Calculated properties

Q: What does r²SCAN+D3(BJ) give for a sheet of BSe (R3m) (4 layers) (remark: doubtful)?
A: The ionization potential is 5.34 eV.

Task: estimate the r²SCAN+SOC result for a (010)-oriented surface of monoclinic HgCu2SiSeTe3 (Cm) (12.8 Å thin film) (remark: doubtful: the cells may differ in a second way, such as a distortion that only some of them made, so their differences needn't come from the stated change).
Answer: ionization potential 5.23 eV

Task: estimate the HISS+SOC result for a (001)-oriented surface of monoclinic LaCa2SbO6 (P2_1/c) (12.3 Å thin film) (remark: doubtful: the cells may differ in a second way, such as a distortion that only some of them made, so their differences needn't come from the stated change).
Answer: ionization potential 5.75 eV

Q: What does HSE06 give for a (100)-oriented surface of orthorhombic TeSe (P2_12_12_1) (9.5 Å thin film)?
A: The ionization potential is 5.20 eV.

Task: estimate the LDA result for a two-dimensional crystal of monoclinic NiS2 (P2_1/c) (2 monolayers).
Answer: ionization potential 5.23 eV

Task: estimate the HSE06 result for a (010)-oriented surface of monoclinic RbHS (P2_1/m) (15.1 Å thin film).
Answer: ionization potential 5.33 eV

Q: What does r²SCAN+D3(BJ)-ATM give for a (001)-oriented surface of monoclinic Al3LaO6 (C2/c) (10.9 Å thin film)?
A: The ionization potential is 6.10 eV.

Q: What does HISS give for a (010)-oriented surface of monoclinic CaO2 (C2/c) (5.3 Å thin film)?
A: The ionization potential is 4.42 eV.

Task: estimate the LDA result for a two-dimensional crystal of RhClI2.
Answer: ionization potential 5.60 eV

Task: estimate the HISS result for a slab model of the (11-20) surface of InAgSe2 (roughly 9 angstroms thick, using the ordered phase's crystallographic axes, outermost selenium atoms replaced by tellurium).
Answer: ionization potential 6.08 eV

Task: estimate the HSE12 result for the (11-20) surface of SrMg2F6 (P-31m) (10.5 Å film).
Answer: ionization potential 10.37 eV

Task: estimate the r²SCAN+D3(BJ)-ATM+SOC result for a (100)-oriented surface of monoclinic Rb5H3Cl2 (C2/m) (18.7 Å thin film).
Answer: ionization potential 2.89 eV

Q: What does PBEsol give for the (001) surface of YAgS2 (C2/m) (12.2 Å film)?
A: The ionization potential is 5.36 eV.

Q: What does HSE06 give for a (010)-oriented surface of monoclinic Zn3Hg2Se3Te2 (Cm) (8.5 Å thin film)?
A: The ionization potential is 5.86 eV.

Q: What does rVV10 give for a two-dimensional crystal of monoclinic FeYF6 (C2/m) (1 ML)?
A: The ionization potential is 8.25 eV.

Task: estimate the PBEsol result for a (100)-oriented surface of monoclinic CdPb2SeTe2 (C2/m) (13.0 Å thin film).
Answer: ionization potential 4.64 eV

Task: estimate the SOGGA result for the (10-10) surface of K2Mg2Si2O7 (P-31m) (8.8 Å film).
Answer: ionization potential 3.92 eV

Task: estimate the r²SCAN+D3(BJ) result for a two-dimensional crystal of trigonal VMg2I6 (P-31m) (2 monolayers).
Answer: ionization potential 5.45 eV

Q: What does r2SCAN give for a (110) film of LiCl (about 12 Å thick, with Na for the outermost Li)?
A: The ionization potential is 5.36 eV.

Q: What does LDA give for a (001)-oriented surface of InLiSi2O6 clinopyroxene (10.1 Å thin film)?
A: The ionization potential is 6.32 eV.

Q: What does PBEsol give for a (010)-oriented surface of α-PbO2-type MgF2 (5.6 Å thin film)?
A: The ionization potential is 8.66 eV.

Q: What does HISS give for a slab model of the (001) surface of CaLiAs (film thickness ~8 Å)?
A: The ionization potential is 3.00 eV.

Q: What does LDA give for a (11-20)-oriented surface of trigonal AgCsTeCl6 (P312) (3.5 Å thin film)?
A: The ionization potential is 6.02 eV.

Q: What does HISS give for a (110)-oriented surface of tetragonal NbRuO4 (I4_1md) (7.2 Å thin film)?
A: The ionization potential is 7.92 eV.

Task: estimate the PBEsol result for the (110) surface of BeGeN2 (I-42d) (7.4 Å film).
Answer: ionization potential 5.92 eV

Task: estimate the LDA result for a (110)-oriented surface of orthorhombic AlInAsSb (Pmn2_1) (3.7 Å thin film).
Answer: ionization potential 5.35 eV

Task: estimate the HISS result for a (001)-oriented surface of cubic CrAsTe (P2_13) (6.3 Å thin film) (remark: doubtful: the k-points may have missed a band edge, or a crossing of bands).
Answer: ionization potential 5.53 eV

Experimentally, AgCl (Fm-3m) has an ionisation energy of 7.55 eV (UPS).
Q: What does LDA give for a (100)-oriented surface of tetragonal AgCl (P4_2/mnm) (10.6 Å thin film)?
A: The ionization potential is 6.33 eV.

Measurements on SnO2 (rutile, P42/mnm) find an ionisation energy of 8.5 eV.
Q: What does r2SCAN give for a (100)-oriented surface of orthorhombic SnO2 (Pnma) (9.2 Å thin film)?
A: The ionization potential is 7.23 eV.

Q: What does HSE06 give for a neutral missing lead atom in a sheet of ZnPbTe2 (calculated in a cell of 36 atoms)?
A: The ionization potential is 5.85 eV.

Task: estimate the r2SCAN result for the (11-20) surface of ZnMoF6 (R-3) (13.0 Å film).
Answer: ionization potential 6.18 eV

Task: estimate the SCAN+rVV10 result for a (010)-oriented surface of monoclinic SnBa5S6 (C2/m) (13.3 Å thin film).
Answer: ionization potential 3.22 eV